Ag3O3Tl (R-3c) by PET-MAD, harmonic, on a structure that the potential relaxed and DFT didn't -> lowest Γ-point optical phonon frequency from a machine-learned potential (negative if imaginary) -23 cm⁻¹, maximum phonon frequency at Γ from a machine-learned interatomic potential (no NAC) 521 cm⁻¹, MLIP-predicted frequency of the softest cell-doubling mode (negative for an unstable mode) 15 cm⁻¹, largest imaginary phonon frequency from a machine-learning potential (given as negative, 0 if none) -23 cm⁻¹, MLIP maximum phonon frequency 521 cm⁻¹
cubic iron trifluoride (Pm-3m) by r2SCAN -> volume 14.2 A^3/atom [experiment: FeF3 (R-3c): volume = 12.98 Å³/atom (diffraction)]
NaSbSn (R3m) by r2SCAN -> theoretical density 4.57 g/cm³, cohesive energy 2.60 eV atom⁻¹
N6ReTaY2 (C2) by HSE06 -> calculated Eg (direct) 2.87 eV
ordered KBr0.5Cl0.5 (R3m) by HSEsol -> volume 32.8 A^3/atom
Ba8O24PdTe5 (C2/m) by r2SCAN -> volume 15.2 A^3/atom
sodium hexabromoplatinate (Fm-3m) by HSE06 -> calculated Eg (direct) 1.90 eV
lead(II) selenite (P2_1/m) by DD-r²SCANH with spin-orbit coupling -> calculated VBM–CBM gap 4.72 eV [experiment: band gap = 3.17 eV]
CrLiTe2 (P-3m1) by r²SCAN+rVV10 -> theoretical density 5.65 g/cm³, formation energy with respect to competing phases -20 meV/atom, cohesive energy 3.34 eV atom⁻¹
iridium triiodide (C2/m) by r²SCAN+D4 -> theoretical density 7.14 g/cm³, formation energy with respect to competing phases -89 meV/atom [experiment: density = 7.4 g/cm³ (monoclinic)]
AcNRh (P4_2/mmc) by r2SCAN -> total magnetic moment per atom 0.00 μ_B/atom
LaZnSi (P63/mmc) by PBE -> theoretical density 5.69 g/cm³, formation energy with respect to competing phases -67 meV/atom, cohesive energy 3.95 eV atom⁻¹, DOS at EF 0.78 per eV per atom
In3Ni (P4/nmm), spin-paired calculation by r2SCAN -> ΔEf -0.13 eV atom⁻¹
F3KTi (R-3m) by r²SCAN+U -> volume 15.0 A^3/atom
BaCuSb2 (P4/nmm) by r2SCAN -> volume 29.1 A^3/atom
RbKCoO3 (Ama2) by r²SCAN+U -> theoretical density 3.39 g/cm³, formation energy with respect to competing phases 29 meV/atom